1. titanium orthosilicate (TiSiO4) (F-43m): PBEsol (remark: without LO-TO splitting) ω_max(Γ) 1071 cm-1
2. FeCoSi4 (R-3m): RPBE average DOS within approximately ±0.2 eV of the Fermi level 0.586 states/eV per atom
3. tin(II) selenide (SnSe), sheet, +1% equibiaxial in-plane strain: PW91 VBM depth below vacuum 4.57 eV
4. ordered AlSe0.5S0.5 (P-6m2): PBE directionally averaged hole effective mass (harmonic mean) 0.515 m_0
5. MoReS4, sheet: r²SCAN+rVV10 average DOS within approximately ±0.2 eV of the Fermi level 0.471 states/eV per atom
6. ZrTaSi4 (C2/m): SevenNet-0 (machine-learned potential) volume per atom 15.9 Å³/atom
7. LaLuSi2O7 (C2), [100]–[010] shear strain: +4.5%: PBE0@PBE theoretical VBM–CBM gap 7.46 eV
8. AgIn2 (I4/mmm), at a pressure of 2 GPa: LDA volume per atom 20.5 Å³/atom; vs expt.: AgIn2 (I4/mcm) at ambient pressure: volume = 22.17 Å³/atom (diffraction)
9. hafnium germanate (HfGeO4) (P-4m2): PBE density ρ 8.008 g/cm^3, avg. NN distance r_NN 1.964 Å, lattice parameter a 3.463 Å, cell length c 5.448 Å, mean distance between the germanium site and the 4 closest atoms 1.936 Å
10. InGaAl2O6 (R3), -1.2% biaxial strain in the (0001) plane: PBE lattice parameter a 4.992 Å, cell length c 13.83 Å, density ρ 5.581 g/cm^3, avg. NN distance r_NN 1.916 Å, shortest Al–neighbor distance in the first coordination shell 1.870 Å, d_max from Al to its first coordination shell 1.996 Å
11. K2PtC2 (P-3m1), +3.6% shear strain between [11-20] and [1-100]: PBE E(ε) − E(0) 1.100 meV/atom, shear stress σ_s 0.397 GPa
12. Hf3S4Se2 (P-3m1), +1% biaxial strain in the (0001) plane: PBE+D3(BJ) E(ε) − E(0) 2.082 meV/atom, average in-plane stress (tensile positive) 1.548 GPa
13. Sr2CoMnO5 (P4/mmm), under uniaxial strain of -1.2% in the [001] direction: MACE-MPA-0 (machine-learned potential) E(ε) − E(0) 1.078 meV/atom, uniaxial stress (+ tensile, − compressive) -2.251 GPa
14. MoTl6 (Fm-3m): PBEsol volume per atom 25.9 Å³/atom
15. KNbO3 (P4mm): PBE volume per atom 13.4 Å³/atom; vs expt.: volume = 12.98 Å³/atom (diffraction)
16. siderite (FeCO3) (R-3c): LDA (remark: not the ground state) largest single-site spin moment (m_max) 3.467 μ_B; vs expt.: ordered moment = 5 μB (calcite type, for Fe, neutron diffraction)
17. ScInO2Se (P2/m): PBEsol lattice parameter a 4.245 Å, unit-cell parameter b 3.389 Å, cell length c 6.152 Å, density ρ 5.392 g/cm^3, avg. NN distance r_NN 2.169 Å, conventional unit cell angle β 109.6 deg
18. rutile stannic oxide (P42/mnm), under biaxial strain of +2% in the (110) plane, other dimensions fixed: PBEsol theoretical minimum direct band gap 0.557 eV; vs expt.: unstrained SnO2 (rutile, P42/mnm): band gap = 3.7 eV
19. β-HGaO2, under biaxial strain of -1% in the (001) plane: HSE06@PBE theoretical minimum direct band gap 5.288 eV; vs expt.: HGaO2 (α, Pnma): optical gap = 5.27 eV (direct allowed transition, sol-gel dip-coated film on quartz, UV-VIS absorption)
20. In3GaSe4 (Cm), +1.2% uniaxial strain along [010]: PBE+D3(BJ) (remark: without LO-TO splitting) ω_max(Γ) 251 cm-1
21. NBT (NaBiTi2O6) (C2/m), under biaxial strain of -2% in the (100) plane: r2SCAN electron band mass 1.57 m_0
22. rock-salt cesium fluoride (Fm-3m), at a pressure of 3 GPa: AM05 volume per atom 24.8 Å³/atom; vs expt.: CsF (Fm-3m) at ambient pressure: volume = 27.11 Å³/atom (diffraction)
23. TiVTe4, sheet: LDA total magnetic moment per atom 0.20 Bohr magnetons per atom
24. rock-salt indium(III) nitride (Fm-3m): PBE volume per atom 13.0 Å³/atom; vs expt.: InN (P63mc): volume = 15.39 Å³/atom (diffraction)
25. CZGSe (Cu2ZnGeSe4) (I-4), under biaxial strain of -0.75% in the (001) plane: PBEsol relative change in the (001) interplanar spacing 0.928 %
26. Zn4TeSSe2 (P3m1), +2% biaxial strain in the (0001) plane: LDA directionally averaged hole effective mass (harmonic mean) 0.263 m_0, E(ε) − E(0) 6.604 meV/atom, average in-plane stress (tensile positive) 2.593 GPa
27. LaCo2GeSi (I4mm): PBE frequency of the lowest Γ-point optical mode (negative values denote imaginary frequencies) 137.5 cm-1
28. Nb5C2N3 (R-3m), under biaxial strain of +1% in the (10-10) plane: PBE volume per atom 11.2 Å³/atom
29. CrMnTe2 (Pnnm): PET-OMat-S (machine-learned potential) frequency of the lowest Γ-point optical mode (negative values denote imaginary frequencies) 51.92 cm-1
30. TlAg3Se2 (C2/m), -2.4% biaxial strain in the (001) plane, other dimensions held: r2SCAN avg. NN distance r_NN 2.734 Å, shortest Se–neighbor distance in the first coordination shell 2.584 Å, d_max from Se to its first coordination shell 2.784 Å
31. MnCo2Ge (Fm-3m): r2SCAN total magnetic moment per atom 1.25 Bohr magnetons per atom; vs expt.: saturation moment per atom = 1.28 μB (L21, spontaneous magnetisation at 4.2 or 5 K)
32. WSeTe (P63mc), under uniaxial strain of +2% in the [11-20] direction: optB88-vdW theoretical minimum direct band gap 1.108 eV